B-type Eu2O3: calculated and measured properties

Density
- calculated, DFT (r2SCAN): 7.99 g/cm³
- expt.: 7.951 g/cm³ (B-type, monoclinic, theoretical (fully dense))
- expt.: 7.95 g/cm³ (monoclinic, theoretical density)
- expt.: 7.954 g/cm³ (monoclinic)

Bulk modulus
- calculated, DFT (r2SCAN): 122 GPa
- expt.: 140 GPa (powder, pressure-volume equation of state)
- expt.: 159 GPa (give or take 9, by x-ray diffraction under pressure)

Highest zone-center phonon (calculated without LO-TO splitting)
- calculated, DFT (r2SCAN): 511 cm⁻¹
- expt.: 579 cm⁻¹ (single crystal, Raman scattering)

Formation energy
- calculated, DFT (r2SCAN): -3.109 eV/atom
- expt.: -1651.4 kJ/mol, or -3.4231 eV/atom (formation enthalpy, monoclinic, 298 K)
- expt.: -1651 kJ/mol, or -3.423 eV/atom (formation enthalpy, powder, 298 K, solution and combustion calorimetry)
- expt.: -1648 kJ/mol, or -3.416 eV/atom (formation enthalpy, α monoclinic)
- expt.: -1641.4 kJ/mol, or -3.4024 eV/atom (formation enthalpy, B-type, 298 K)

Cohesive energy
- calculated, DFT (r2SCAN): 5.69 eV/atom
- expt.: 5.69 eV per atom (monoclinic, atomization enthalpy at 298 K, thermochemical cycle)

Poisson's ratio
- calculated, DFT (r2SCAN): 0.31
- expt.: 0.26 (polycrystal, 94% dense, sonic resonance)

Shear modulus
- calculated, DFT (r2SCAN): 53.6 GPa
- expt.: 58.4 GPa (polycrystal, sonic resonance)

Young's modulus
- calculated, DFT (r2SCAN): 140 GPa
- expt.: 147.7 GPa (polycrystal, sonic resonance)